According to r2SCAN meta-GGA, CaMg2N2 (space group P-3m1) (temperature: 300) has a κL along c at room temperature (r2SCAN-BTE) of 13.29 W/m·K.
At the r²SCAN+rVV10 level, KAg3Sn4Ge3Si3As12 (space group C2) shows a cell volume per atom of 24.4 Å³ per atom.
According to TASK, CdSiP2 (space group Pna21) has a theoretical band-gap energy of 2.43 eV. Measurements on CdSiP2 (chalcopyrite, I-42d) find a band gap of 2.2 eV (0 K).
At the strained cells' levels (r²SCAN, without spin-orbit coupling) level, Sn2GeTe3 (space group Pnma) shows an electron deformation potential of 3.6 eV.
At the r²SCAN+U level, Mg2Ni3O5 (space group P21/m) shows a highest magnetic moment on any atom of 1.67 μB, a μ_0M_s of 0.00 T and a magnetic energy difference ΔE = E_other − EFM (lowest-energy other order) of -58 meV per magnetic atom.
At the HSE06 hybrid DFT level, WO3 (space group P-3) shows a cell volume per atom of 14.2 Å³ per atom. Experimentally, WO3 (P21/c) has a volume of 13.24 Å³/atom (diffraction).
According to r2SCAN meta-GGA, HfTi3P4 (space group P3m1) has a theoretical band-gap energy of 0.00 eV.
At the DFT (PBEsol) level, ScZrS2 (space group P63/mmc) shows a net spin moment of 0.00 μB per atom.
According to PBE0, Sr2GaNbO6 (space group Fm-3m) (remark: without LO-TO splitting) has a maximum zone-center phonon frequency (no LO-TO splitting) of 868 cm⁻¹.
At the r²SCAN+U level, the (120) surface of CaMn4O5 (space group I-4) shows an ionization energy of 3.91 eV.
At the r²SCAN+rVV10 level, BiSnSe3 (space group R3m) shows a modulus of rigidity of 13 GPa and a Young modulus of 34 GPa.
At the DFT (PBEsol) level, CaSmBi2 (space group R-3m) shows a cell volume per atom of 32.5 Å³ per atom.
According to DD-RSH-CAM with spin-orbit coupling, HgV2O6 (space group Pbcn) has a theoretical band-gap energy of 4.03 eV.
At the linear response in r²SCAN level, HoYRu2B4 (space group Pmc21) shows an electron-phonon mass enhancement parameter λ of 1.15.
According to r2SCAN meta-GGA, the (2-10) surface of Mg2Zr5O12 (space group P-1) has a surface formation energy of 1.17 J m⁻².
According to HSE06 hybrid DFT, BaZrO3 (space group I4/mcm) has a net spin moment of 0.00 μB per atom.